Calculated properties

LiC2S2 (C2/m) by MS0 -> average volume per atom 18.6 A^3/atom
TiSrF5 (C2/c), at 3 gigapascals by r2SCAN+D3(BJ) -> average volume per atom 13.5 A^3/atom
GaBNAs (Pmc21) by DFT-HSE06 -> average volume per atom 12.6 A^3/atom
Sn3Si2Ge (Imm2), -0.5% isotropic strain within the (001) plane by PET-OMat-S+D3(BJ) (machine-learned potential) -> average volume per atom 27.3 A^3/atom
In2Al2N2PAs (Pmm2), -1% isotropic strain within the (100) plane by DFT-r2SCAN -> average volume per atom 17.6 A^3/atom
Zn2CdMgS4 (I-42m) by PET-OMAD-S+D3(BJ) (machine-learned potential) -> average volume per atom 20.7 A^3/atom
ε-InSe by DFT (LDA) -> average volume per atom 27.9 A^3/atom
A15 Nb3Ge (Pm-3n), uniaxial [110] strain of -1.5% by DFT-PBEsol -> average volume per atom 16.6 A^3/atom; vs observed: unstrained Nb3Ge (Pm-3n): volume = 17.25 Å³/atom (diffraction)
Ba3BeN2Se (P4/mmm) by DFT-r2SCAN -> average volume per atom 25.7 A^3/atom
LaFe2SiP (I4mm) by r2SCAN+rVV10 -> average volume per atom 15.7 A^3/atom
Cu3Ni (P4/mmm) by DFT-PBEsol -> average volume per atom 11.0 A^3/atom
ordered ZnS0.4Se0.6 (Imm2) by Stillinger-Weber (force field) -> average volume per atom 21.7 A^3/atom
Hg2Mg2S3Se (P3m1) by PET-OMat-S (machine-learned potential) -> average volume per atom 25.9 A^3/atom
Ag2As (P4/nmm) by DFT-PBEsol -> average volume per atom 18.1 A^3/atom
LuKO2 (P6_3/mmc) by MACE-MPA-0 (machine-learned potential) -> average volume per atom 15.5 A^3/atom
orthorhombic PdTi martensite by DFT-r2SCAN -> average volume per atom 15.5 A^3/atom; vs observed: PdTi (Pm-3m): volume = 16.08 Å³/atom (diffraction)
double perovskite NbLuBa2O6 by DFT-HSE06 -> average volume per atom 14.7 A^3/atom
Ni5SiAs (P4/mmm) by DFT-PBEsol -> average volume per atom 11.5 A^3/atom
Zr5HfN6 (P-6m2) by DFT-HSE06 -> average volume per atom 11.8 A^3/atom
ZnMgSrN2 (I4mm) by optB86b-vdW -> average volume per atom 16.2 A^3/atom
AlNi2AgO4 (I-42m) by DFT-PBEsol -> average volume per atom 11.4 A^3/atom
ordered Mo0.75W0.25N2 (P-6m2) by optB86b-vdW -> average volume per atom 9.5 A^3/atom
TeAsCl (P6_3mc), uniaxial [1-100] strain of +1.2% by r2SCAN+D3(BJ) -> average volume per atom 26.9 A^3/atom
Bi2Cs3Br9 (P-3m1), +3% isotropic strain within the (0001) plane by DFT-HSE06 -> average volume per atom 42.8 A^3/atom; vs observed: unstrained Bi2Cs3Br9 (P-3m1): volume = 38.79 Å³/atom (diffraction)